Computed values

According to r2SCAN meta-GGA, HgGa4As4S (space group R3m, rhombohedral) (temp. 600 K) has a percentage ratio of third-order to harmonic forces under classical thermal sampling of 25, a percent of heat-carrying phonon scattering due to four-phonon processes of 26 and a percentage contribution of tunneling to thermal conductivity of 6.
At the r2SCAN+U and HSE06 level, RbWO(P2O7) (space group P2_1/c, monoclinic) shows an ε(0) of 7.
According to r2SCAN+rVV10, nickel manganese iron sulfide (NiMnFeS3) (space group P2_1/m, monoclinic) (remark: without LO-TO splitting) has an ω_max(Γ) of 383 cm⁻¹.
According to HSE06 hybrid DFT, BaTm2NiO5 (space group Pnma) has a clamped-ion dielectric permittivity ε(∞) of 4.13, a real part of the refractive index of 2.03, a birefringence Δn of 0.021, a sub-gap reflectivity R of 0.116 and an electronic polarizability volume of 14.4 Å³ per formula unit.
According to r2SCAN+U, MnZrF6 (manganese hexafluorozirconate) (space group R-3, rhombohedral) (temp. 300 K) has a percentage ratio of third-order to harmonic forces under classical thermal sampling of 21, a percent of heat-carrying phonon scattering due to four-phonon processes of 35 and a percentage contribution of tunneling to thermal conductivity of 32.
At the r2SCAN+rVV10 level, ordered CdTe0.2S0.8 (space group I-4m2, tetragonal) (temp. 300 K) shows an a-axis phonon thermal conductivity κph of 4.0 W/m-K, a κL along b of 4.0 W/m-K and a LTC along the c-axis of 2.4 W/m-K.
According to r2SCAN + spin-orbit coupling, p-type conduction in Ag2SnTe2S (space group Cmc2_1, orthorhombic) (remark: The undoped crystal's own electrons and holes change the coefficient by 10 μV/K or more up to 10¹⁹ per cm³ at 300 K, up to 10²⁰ at 600 K and up to 10²⁰ at 900 K, and the second set's often at heavier doping and lower temperature too. Those values, of which some even have their sign reversed, hang on the gap, and on giving electrons and holes the same relaxation time. r2SCAN usually makes a gap too narrow. HSE06 gives these bands a gap of 0.52 eV) has a S (900 K, doping 1e+18 cm⁻³) of -84 μV/K, a S (900 K, doping 1e+19 cm⁻³) of -50 μV/K, a S (900 K, doping 1e+20 cm⁻³) of 197 μV/K and a S (900 K, doping 1e+21 cm⁻³) of 116 μV/K.
According to r2SCAN+U, SrFe3O(PO4)3 (space group P2_1/m, monoclinic) (temp. 600 K) has a 50% thermal conductivity accumulation frequency of 59 cm⁻¹ and a 90% thermal conductivity accumulation frequency of 266 cm⁻¹.
As measured, SrO2 (I4/mmm) has a highest zone-centre phonon of 865 cm⁻¹ (powder, Raman). At the r2SCAN meta-GGA level, SrO2 (strontium peroxide) (space group C2/c, monoclinic) (remark: without LO-TO splitting) shows an ω_max(Γ) of 882 cm⁻¹.
According to HSE06 + spin-orbit coupling, electrons in Ge4TeSe3 (space group R3m) has a maximum S²σ/τ at room temperature for abs(S) ≥ 100 μV/K of 4.0 ×10¹⁰ W/(m K² s), a maximum S²σ/τ at 600 K for abs(S) ≥ 100 μV/K of 19 ×10¹⁰ W/(m K² s) and a maximum S²σ/τ at 900 K for abs(S) ≥ 100 μV/K of 46 ×10¹⁰ W/(m K² s).
At the r2SCAN + spin-orbit coupling level, electron carriers in lanthanum tantalum oxide (La3TaO7) (space group Cmmm, orthorhombic) shows a S (300 K, doping 1e+18 cm⁻³) of -606 μV/K, a S (300 K, doping 1e+19 cm⁻³) of -409 μV/K, a S (300 K, doping 1e+20 cm⁻³) of -219 μV/K and a S (300 K, doping 1e+21 cm⁻³) of -52 μV/K.
At the r2SCAN+U level, MnF2 (manganese(II) fluoride) (space group Pa-3, cubic) (temp. 300 K) shows a percentage ratio of third-order to harmonic forces under classical thermal sampling of 22, a percent of heat-carrying phonon scattering due to four-phonon processes of 12 and a percentage contribution of tunneling to thermal conductivity of 17.